- Ba2Sn (space group Pnma): HSE06 hybrid DFT volume 44 Å³/atom
- InCl (space group Cmcm, No. 63): vdW-DF-cx volume 28 Å³/atom; vs expt.: InCl (P213): volume = 29.56 Å³/atom (diffraction)